DFT results

## InGaO3 (space group Cm), +1% uniaxial strain along [010]
SevenNet-0 (machine-learned potential) results
energy relative to the unstrained cell: 0.614 meV/atom
uniaxial stress, positive in tension: 1.578 GPa

## Ge2SbGaTe5 (space group P3m1), +3% (0001) biaxial strain
PBE results
remark: doubtful
density of states within about 0.2 eV of the Fermi level: 0.201 states/eV per atom

## Rb2HfF6 (space group P-3m1)
HSE06@PBE results
calculated smallest direct gap: 9.295 eV

## ordered Ta0.6Nb0.4C (space group C2/m), uniaxial [010] strain of +2%
r2SCAN results
volume: 11 Å³/atom

## InAl2Sb2As (space group P3m1)
PBE+D4 results
hole mass (harmonic mean over directions): 0.102 m_e

## Ni3Sn (space group R-3m)
PET-OMat-S (machine-learned potential) results
volume: 14 Å³/atom
measured: Ni3Sn (Fm-3m): volume 13.37 Å³/atom (diffraction)

## TiSiO4 (space group F-43m)
PBE results
lowest optical phonon at the zone centre (negative if imaginary): 22.75 cm⁻¹
mean electronic relative permittivity: 2.600

## Mg6CdZnO8 (space group P4/mmm), -1% uniaxial strain along [001]
PBE results
calculated band gap: 1.5 eV

## SnGaGe2 (space group Pmm2)
PBEsol results
density: 6.793 g/cm³
mean distance to the nearest neighbour: 2.757 Å
lattice constant a: 4.880 Å
lattice constant b: 5.510 Å
lattice constant c: 3.033 Å
mean distance from the Ga site to its 6 nearest neighbours: 2.834 Å

## Li2NbTaO6 (space group R3)
HSE06@PBE results
calculated smallest direct gap: 6.015 eV

## Y2PtPdBi2 (space group R3m)
SevenNet-0 (machine-learned potential) results
volume: 26 Å³/atom

## TiTaCo8Cu2 (space group R3m), uniaxial [0001] strain of -1%
EAM (force field) results
energy relative to the unstrained cell: 0.778 meV/atom
uniaxial stress, positive in tension: -1.995 GPa

## ZnAl2 (space group I4/mmm), at 4 GPa
PBEsol results
lowest optical phonon at the zone centre (negative if imaginary): 121.5 cm⁻¹

## Mn2SbCl (space group P3m1)
MACE-MPA-0 (machine-learned potential) results
remark: doubtful: it relaxed to a cell whose proportions differ from the given one's by over 8%
volume: 25 Å³/atom

## Pb2SSe (space group R-3m), at 2 GPa
MACE-MPA-0 (machine-learned potential) results
remark: without LO-TO splitting
highest zone-center phonon: 189 cm-1

## GeSi2O6 (space group C2), +2% (001) biaxial strain
rigid-ion Morse (force field) results
energy relative to the unstrained cell: 2.423 meV/atom
mean in-plane stress, positive in tension: 1.377 GPa